Within DFT-LDA, the tetragonal AgSn(100) surface (I4/m, #87) (slab thickness = 10.6 Å) is found to have a calculated band gap of 0.00 eV. Within r²SCAN, Ti2Mo3 (R-3m) is found to have a calculated band gap of 0.00 eV. ZrSnPtS6 (Cm) was studied in optB88-vdW, where its calculated band gap equals 1.15 eV. tetragonal ordered Mg0.25Hg0.25Zn0.5Se (I-4, #82) was studied in r²SCAN, where its calculated band gap equals 1.38 eV. tetragonal ordered MgIn0.8Al0.2 (P4/mmm, #123) was studied in HSE, where its calculated band gap equals 0.00 eV. the tetragonal Ca6ZnAl(100) surface (I4/mmm, #139) (slab thickness = 7.9 Å) was studied in HSEsol, where its calculated band gap equals 0.00 eV. the rhombohedral SrMgZn2(11-20) surface (R-3m, #166) (slab thickness = 4.6 Å) was studied in HSE, where its calculated band gap equals 0.00 eV. Within HSE, the tetragonal Pt4Ni3Ga(100) surface (I4/mmm, #139) (slab thickness = 3.8 Å) is found to have a calculated band gap of 0.00 eV. Within HSE12s, a sheet of RhClI2 (C2/m) (2 layers) is found to have a calculated band gap of 2.35 eV. the orthorhombic ordered Rb0.5Li0.5Br(100) surface (Immm, #71) (slab thickness = 8.5 Å) was studied in vdW-DF3-opt2, where its calculated band gap equals 3.74 eV. Within HSE, orthorhombic Pt3In2Sb (Cmcm, #63) is found to have a calculated band gap of 0.00 eV. orthorhombic ordered CsFe2Sb0.5P1.5 (Amm2, #38) was studied in HSE, where its calculated band gap equals 0.00 eV. cubic RuFeAl2 (Fm-3m, #225) was studied in PBEsol+SOC, where its calculated band gap equals 0.00 eV. Within PBEsol+DMFT, Sc5FeZn4 (P4/mmm) is found to have a calculated band gap of 0.00 eV. orthorhombic RuAl2 (Fddd, #70) was studied in HSE03, where its calculated band gap equals 0.44 eV. Experimentally, it has a band gap of 0.3 eV (polycrystal, 95% dense, Arrhenius fit of resistivity above 500 K). rhombohedral Ta2AlC (R3m, #160) was studied in r²SCAN, where its calculated band gap equals 0.00 eV. Experimentally, Ta2AlC (211 MAX phase, P63/mmc) has a band gap of 0 eV (a metal, no gap).